Formula  Space group  Case  Method  Mean atomic volume [Å3/atom]  measured
rock-salt TiN  Fm-3m  -  PBE  10  volume = 9.51 Å³/atom (diffraction)
trigonal Se  #154  ε_biax = -2.4% in the (0001) plane  PBE+D3(BJ)  24  unstrained Se (P3121): volume = 27.26 Å³/atom (diffraction)
Si3C2Ge  I-4m2  -  PBEsol+D3  13  -
tetragonal Eu6Pd6Si17  #121  -  PBE+U  20  -
hexagonal In2NBr  #187  -  r²SCAN+rVV10  26  -
M-YTaO4  #15  -  r2SCAN  12  YTaO4 (P2/c): volume = 12.25 Å³/atom (diffraction)
CuAu-ordered GaInSb2  #115  -  SevenNet-0+D3(BJ) (machine-learned potential)  32  -
orthorhombic TiAl3  #65  -  PBEsol  16  -
rhombohedral MgSiN2  #160  -  PET-OMat-S (machine-learned potential)  11  -
Pb3V4O13  R3m  -  PBE+U  13  -
hexagonal Ru7Si4  #187  -  rSCAN  14  -
hexagonal WS2  #194  ε_biax = -3% in the (0001) plane  GFN1-xTB (tight binding)  16  unstrained WS2 (P63/mmc): volume = 17.68 Å³/atom (diffraction)